DFT results

SnZrSi2O8 in I-4, m/n superlattice, m = 1, n = 1
functional: MGGAC
median optical transition energy: 10.93 eV

CoTiSi in Pnma
functional: HSEsol
D(E) averaged from about 0.4 eV below to about 0.4 eV above EF: 0.463 states/eV per atom

BiSnNi4Sb2 in Pmm2, m/n superlattice, m = 2, n = 2
functional: DFT-r2SCAN
ρ_calc: 9.812 g/cm3
mean nearest-neighbour (NN) spacing: 2.591 Å
a-axis length: 3.585 Å
lattice parameter b: 3.914 Å
cell parameter along the c axis: 19.44 Å
Sn–neighbour distance averaged over the 7 closest atoms: 2.709 Å

CuIr2Co2Fe3 in P4mm, m/n superlattice, m = 1, n = 1
functional: DFT (LDA)
magnetic moment per atom: 1.54 Bohr magnetons per atom

Sr2SbBr in R-3m
functional: DFT-HSE06
E_form: -1.63 eV/atom

post-perovskite IrCaO3
functional: DFT (LDA)
magnetic moment per atom: 0.00 Bohr magnetons per atom
experiment: saturation moment per atom 0.008 μB (polycrystal, 5 K, SQUID magnetometry)

MgCaSrBa in Pmm2, m/n superlattice, m = 3, n = 3
functional: MACE-MPA-0 (machine-learned potential)
K0: 16 GPa

Y2Ir3Ga in R-3m
functional: DFT-PBEsol
D(E) averaged from about 0.4 eV below to about 0.4 eV above EF: 0.641 states/eV per atom
polycrystalline shear modulus in the Voigt-Reuss-Hill approximation: 69.57 GPa
E_VRH: 184.8 GPa
elastic tensor component C11: 308.2 GPa
elastic tensor component C12: 110.5 GPa
elastic tensor component C13: 122.1 GPa